DFT results

According to PBEsol, Al3NAs2 (I-4m2) has a unit-cell edge length a of 3.741 angstrom, a length of lattice vector c of 15.17 angstrom, a density of 3.829 g/cc and an average nearest-neighbor distance of 2.213 angstrom. At the PBEsol level, GaAlLa2Se6 (P4/mmm) shows a ΔE_f of -1.02 eV/atom. At the LDA level, Ga4ScYN6 (Cm) (+1.6% (100) biaxial strain) shows an electron effective mass of 0.42 m_0. According to PBEsol, Al3As2Sb (P3m1) (-1.5% uniaxial strain along [0001]) has a total energy per atom referenced to zero strain of 2.003 meV atom⁻¹ and a stress along the uniaxial loading direction (positive for tension) of -1.679 GPa. According to PET-OMAD-S (machine-learned potential), Ga-jadeite (GaNaSi2O6) (+2.25% uniaxial strain parallel to [100]) has a total energy per atom referenced to zero strain of 2.493 meV atom⁻¹ and a stress along the uniaxial loading direction (positive for tension) of 3.306 GPa. According to GFN1-xTB (tight binding), a sheet of WMoS4 (+2.25% biaxial strain in its plane) (remark: without LO-TO splitting) has an ω_max(Γ) of 418 1/cm. At the AM05 level, ScInN2 (R-3m) (-0.75% biaxial strain in the (0001) plane) (remark: without LO-TO splitting) shows an ω_max(Γ) of 584 1/cm. According to PBEsol, TiHfPb2O6 (R3m) (+1.5% (11-20) biaxial strain) has an average volume per atom of 13.3 Å^3/atom. According to revPBE, Co3HfP2 (P6/mmm) has an average volume per atom of 12.6 Å^3/atom. At the MACE-MPA-0 (machine-learned potential) level, Ti7PdSi8 (Pm) shows an average volume per atom of 14.7 Å^3/atom. At the PBE level, BaCa2PbO (P4/mmm) shows a ΔE_f of -1.41 eV/atom. At the PBEsol level, Mo3O (P-31c) (at 3 GPa) shows a volume strain ε_V of -1.087 %. According to PBEsol, HfAl2BaO6 (P4/mmm) has a ΔE_f of -3.01 eV/atom. According to rev-vdW-DF2, CuBa2B6O12 (R-3) has a calculated energy gap of 0.00 eV. At the PET-MAD-S 1.6 (machine-learned potential) level, ordered Ge0.5Si4.5C2 (Cm) (+1.5% (100) biaxial strain, out-of-plane dimension fixed) shows a total energy per atom referenced to zero strain of 6.241 meV atom⁻¹ and a ⟨σ_∥⟩ (tension positive) of 4.533 GPa. According to PBEsol, Ni5CoPdMn (Pmm2) has a unit-cell edge length a of 3.542 angstrom, a b-axis length of 3.557 angstrom, a length of lattice vector c of 7.097 angstrom, a density of 9.541 g/cc and an average nearest-neighbor distance of 2.479 angstrom. According to r2SCAN, Ti2CN (Pmm2) (+1.2% biaxial strain in the (100) plane) has an average volume per atom of 10.5 Å^3/atom. At the r2SCAN level, CsGeI2Br (Pmmm) (+2% (001) biaxial strain) shows an average volume per atom of 40.5 Å^3/atom. According to PBEsol, FeRuS4 (P2/m) (+0.5% (010) biaxial strain) has a calculated energy gap of 0.73 eV. According to WC, Na3As-type Na3Sb (+0.75% (0001) biaxial strain) has a lowest ω_opt(Γ) (< 0 if imaginary) of 47.17 1/cm. According to HSE06, ordered Zr0.5Ti0.5O2 (P-4m2) has a calculated energy gap of 3.90 eV. In the lab, Zr0.5Ti0.5O2 (alloy, Pbcn) shows a band gap of 3.65 eV (diffuse reflectance at room temperature). According to r2SCAN, a freestanding sheet of GeSb2Se4 (+2% in-plane uniaxial strain perpendicular to the shortest lattice vector, other dimensions fixed) (remark: doubtful: the gap is so narrow that the bands may be crossed or inverted) has a calculated energy gap of 0.12 eV. At the SevenNet-0 (machine-learned potential) level, h-MgO (P63/mmc) (at 12 GPa) (remark: without LO-TO splitting) shows an ω_max(Γ) of 581 1/cm. Experiment gives MgO (rocksalt, Fm-3m) at ambient pressure a highest zone-centre phonon of 401 cm⁻¹ (powder, IR absorption). At the PET-OMat-S (machine-learned potential) level, NbTaTi2B8 (Pmmm) shows a lowest ω_opt(Γ) (< 0 if imaginary) of 171.3 1/cm. At the PBEsol level, NiCaSi2O6 clinopyroxene shows an electron effective mass of 3.15 m_0. At the PBEsol level, In2GaAlO6 (P-6m2) (+1% biaxial strain in the (11-20) plane) shows an average volume per atom of 11.4 Å^3/atom. At the r2SCAN level, SnHg3Ca2 (R-3m) (remark: doubtful: it includes the strain energy of another functional's geometry) shows a ΔE_f of -0.37 eV/atom. According to LDA, GePbCSn (R3m) has a ΔE_f of 0.85 eV/atom. At the MACE-MPA-0 (machine-learned potential) level, Ag2CuAl (P4/mmm) (at 16 GPa) shows an average volume per atom of 13.9 Å^3/atom. According to SCAN, In5GaP6 (P3m1) (-1.5% uniaxial strain along [0001]) has an electron effective mass of 0.12 m_0. According to rev-vdW-DF2, Ti2SSe2Te (P3m1) (+3% biaxial strain in the (0001) plane) has an average volume per atom of 23.4 Å^3/atom. According to PET-MAD-S 1.6 (machine-learned potential), GaInNAs (P3m1) has a c44 of 30.32 GPa, a Poisson's ratio from the Hill-averaged bulk and shear moduli of 0.377, an empirically estimated Vickers hardness of 3.169 GPa, a v_L (polycrystal) of 4.214 km/s, an aggregate shear-wave velocity V_S of 1.873 km/s and a Θ_D (elastic) of 235.9 K.